Simulation summary

formula & symmetry & case & method & remark & result & measured \\
\hline
trigonal Sn$_{3}$Sb$_{2}$Se$_{6}$ & P-31m, #162 & - & GGA-PBEsol & - & D(E) averaged from about 0.4 eV below to about 0.4 eV above E$_{F}$ 0.183 states/eV per atom; G$_{H}$ 18.51 GPa; VRH-averaged elastic modulus E 48.46 GPa; C$_{11}$ 53.81 GPa; C$_{12}$ 28.76 GPa; C$_{13}$ 35.67 GPa & - \\
cubic Cs$_{3}$TeO$_{4}$F & P-43m, #215 & - & r2SCAN+D4 & doubtful & direction-averaged hole mass m$_{h}$ (harmonic mean) 2.659 m₀ & - \\
monoclinic Sr$_{2}$Ge$_{4}$Sb$_{3}$As & Cm, #8 & - & r²SCAN & without LO-TO splitting & highest optical phonon frequency at Γ 192 cm⁻¹ & - \\
monoclinic Sr$_{2}$GeO$_{4}$ & P2$_{1}$/c, #14 & - & AM05 & - & computed direct gap E$_{g}$,dir 3.817 eV & - \\
orthorhombic InGa$_{3}$P$_{4}$ & Pmm2, #25 & - & WC & doubtful: it includes the strain energy of another functional's geometry & formation enthalpy -0.33 eV atom⁻¹ & - \\
orthorhombic SnGeSi$_{4}$ & Imm2, #44 & - & GGA-PBEsol & - & formation enthalpy 0.09 eV atom⁻¹ & - \\
tetragonal AuSn & I4/mmm, #139 & - & HSEsol & doubtful & average electron speed at the Fermi level 12.14 10⁵ m/s & - \\
tetragonal ScHfZnCd & P4mm, #99 & in the unit cell of ScHfZnIn & GGA-PBEsol & - & phonon-limited basal-plane resistivity at 300 K 32.86 μΩ cm; phonon-induced electrical resistivity in the c direction at 300 K 31.82 μΩ cm; λ$_{e}$-ph 0.294; conduction-electron mean free path at 300 K 5.168 nm & - \\
orthorhombic MnIr$_{2}$ & Cmmm, #65 & - & GGA-PBEsol & without LO-TO splitting & highest optical phonon frequency at Γ 227 cm⁻¹ & - \\
gamma-TeO$_{2}$ & - & applied [010]–[001] shear of +1.5% & mBJ & - & computed electronic band gap 3.95 eV & TeO2 (P41212): optical gap 3.69 eV (from a Tauc plot for an indirect gap, at room temperature, by diffuse reflectance, on a powder) \\
tetragonal Zr$_{2}$N & P4$_{2}$/mnm, #136 & - & GGA-PBEsol & - & formation enthalpy -1.38 eV atom⁻¹ & - \\
monoclinic Mg$_{2}$BeS$_{3}$ & Cc, #9 & applied [010]–[001] shear of +3% & PBEsol0 & - & computed direct gap E$_{g}$,dir 5.180 eV & - \\
BaPtBiO6 & P312 & -1% uniaxial strain along [11-20] & AM05 & - & D(E) averaged from about 0.2 eV below to about 0.2 eV above E$_{F}$ 0.869 states/eV per atom & - \\
Ba2LaAu & P4/mmm & - & PET-MAD-S 1.6 (machine-learned potential) & - & G$_{H}$ 12.71 GPa; VRH-averaged elastic modulus E 31.84 GPa; C$_{11}$ 40.98 GPa; C$_{12}$ 10.49 GPa; C$_{13}$ 13.21 GPa; C$_{33}$ 37.34 GPa & - \\
tetragonal K$_{2}$CdSiTe$_{4}$ & I-42m, #121 & applied [110]–[001] shear of +2.4% & DD-r2SCANH & - & computed direct gap E$_{g}$,dir 2.334 eV & - \\
tetragonal AgInSiSe$_{4}$ & I-4, #82 & - & WC & - & electron effective mass m* 0.13 m₀ & - \\
cubic MgRhSb & F-43m, #216 & - & mBEEF & - & D(E) averaged from about 0.2 eV below to about 0.2 eV above E$_{F}$ 0.542 states/eV per atom; average electron speed at the Fermi level 7.671 10⁵ m/s & - \\
NaAlS2 & R-3m & - & r²SCAN & without LO-TO splitting & highest optical phonon frequency at Γ 441 cm⁻¹ & - \\
VRh2Ir & P4/mmm & - & LAK & - & V/N 14.1 A^3/atom & - \\
scheelite-type CaMoO4 & I41/a & +1% biaxial strain in the (110) plane, other dimensions held & MACE-MPA-0 (machine-learned potential) & - & lowest zone-center optical phonon frequency (negative if imaginary) 105.0 cm⁻¹ & - \\
Tl2HSI & P4mm & - & DFT-LDA & - & V/N 26.0 A^3/atom & - \\
monoclinic Li$_{2}$InAlSe$_{2}$S$_{2}$ & C2, #5 & - & r²SCAN & - & direction-averaged hole mass m$_{h}$ (harmonic mean) 0.635 m₀; highest zone-center phonon frequency of the computed cell 427.1 cm⁻¹; energy relative to the composition-weighted average of Li$_{2}$InAlSe$_{4}$ and Li$_{2}$InAlS$_{4}$ in their I-4 forms 4.441 meV/atom & - \\
BaCd2O3 & P-3m1 & - & PET-OMAD-S (machine-learned potential) & - & G$_{H}$ 37.35 GPa; VRH-averaged elastic modulus E 100.9 GPa; C$_{11}$ 169.6 GPa; C$_{12}$ 98.71 GPa; C$_{13}$ 79.32 GPa; C$_{33}$ 160.5 GPa & - \\
trigonal AsSeCl & P3m1, #156 & - & HLE16 & - & electron effective mass m* 0.38 m₀ & - \\